half-Heusler TaFeSb (space group F-43m) was studied in DFT (PBE), where its lattice constant a equals 5.953 Å, its mass density equals 11.29 g/cc, its average nearest-neighbor distance ⟨dNN⟩ equals 2.578 Å, its distance from tantalum to the closest atom in its first coordination shell equals 2.578 Å and its longest Ta–neighbour distance in the first coordination sphere equals 2.578 Å. Experimentally, TaFeSb (F-43m) has a = 5.938 Å (cubic half-Heusler, ceramic, powder XRD).

Within PET-OMat-S (machine-learned potential), InGaCu2Se4 (space group I-4, #82) ((001) plane strained biaxially by -2.4%) is found to have a volume of 23.5 Å³ per atom.

Ga2SeS (space group Pmn21) was studied in PBE+D3(BJ), where its calculated minimum direct energy gap equals 1.578 eV.

Within GLLB-SC, a nanosheet of MoWTe4 (in-plane uniaxial ε = +1.5%, ⊥ shortest lattice translation) is found to have a calculated minimum direct energy gap of 1.584 eV.

Within MACE-MPA-0 (machine-learned potential), Mg5ZnSe6 (space group C2/m) is found to have an enthalpy of formation of -1.10 eV atom⁻¹.

Within SevenNet-l3i5 (machine-learned potential), Mo2NbSe4 (space group C2/m, #12) is found to have a lowest q = 0 optical phonon frequency ν_opt (minus sign if imaginary) of -37.14 cm⁻¹.

Mo2Nb2GeSi7 (space group P4mm, #99) was studied in LAK, where its enthalpy of formation equals -0.31 eV atom⁻¹.

Within r²SCANh, AlIn2YN4 (space group P2/m, #10) is found to have a calculated Eg of 1.59 eV.

Within DFT (PBEsol), Zr4HfS10 (space group I4/m, #87) is found to have a density of states within about 0.4 eV of the Fermi energy of 0.264 states/eV per atom.

B4 MgO (uniaxial strain ε = -2.4% along [1-100]) was studied in MACE-MPA-0+D3(BJ) (machine-learned potential), where its E_strain equals 2.698 meV/atom and its longitudinal stress in uniaxial tension (+) or compression (−) equals -3.006 GPa.

Cs2Sn2Cl3Br3 (space group Pmm2) was studied in MS2, where its me* equals 0.25 m_0.

Within DFT (PBE), MgPb4SSe4 (space group I4mm) is found to have a volume of 28.1 Å³ per atom.

Within rev-vdW-DF2, SnCaCl4 (space group P4/nmm, #129) (constrained to the CaGeCl4 lattice) is found to have an average nearest-neighbor distance ⟨dNN⟩ of 2.735 Å and a Sn-site bond length averaged over the 5 nearest neighbours of 2.686 Å.

PbSnSe2 (space group R-3m, #166) was studied in PET-MAD-S 1.6 (machine-learned potential) (remark: without LO-TO splitting), where its highest Γ-point phonon frequency equals 136 cm⁻¹.

Within B3LYP, InScSe2Te (space group R3m, #160) is found to have a calculated minimum direct energy gap of 1.823 eV.

GeBi2Sb2Se7 (space group P3m1) was studied in rev-vdW-DF2, where its lattice constant a equals 4.094 Å, its length of lattice vector c equals 22.35 Å, its mass density equals 6.585 g/cc, its average nearest-neighbor distance ⟨dNN⟩ equals 2.859 Å, its distance from antimony to the closest atom in its first coordination shell equals 2.823 Å and its longest Sb–neighbour distance in the first coordination sphere equals 3.023 Å.

Within DFT (PBEsol), Sn2GeSiO8 (space group I-4, #82) is found to have a bulk modulus K of 199 GPa.

Li2NiCuO4 (space group I-4m2) was studied in r2SCAN meta-GGA (remark: doubtful: it includes the strain energy of another functional's geometry), where its enthalpy of formation equals -1.40 eV atom⁻¹.

Within DFT (PBEsol), InSc2Y2N5 (space group I4mm, #107) ((001) plane strained biaxially by -1%) is found to have a calculated minimum direct energy gap of 0.217 eV.

2H-WSe2 (space group P63/mmc) (at 1.5 GPa) was studied in PBE+D3(BJ), where its ε(0) equals 13.7. In the lab, WSe2 (P63/mmc) at ambient pressure shows a static permittivity of 9 (along c).

Within PET-MAD-S 1.6 (machine-learned potential), ZnMgSe2 (space group R-3m, #166) is found to have a lowest q = 0 optical phonon frequency ν_opt (minus sign if imaginary) of 64.09 cm⁻¹.

Within PBE+U, Ga12NiGd2 (space group P4/nbm, #125) is found to have a volume of 18.8 Å³ per atom.

Within EAM (force field), Cu3Co7 (space group P3m1, #156) is found to have a bulk modulus K of 159 GPa.

Within DFT (PBEsol), GaIn2N3 (space group I-4m2, #119) is found to have a bulk modulus K of 148 GPa.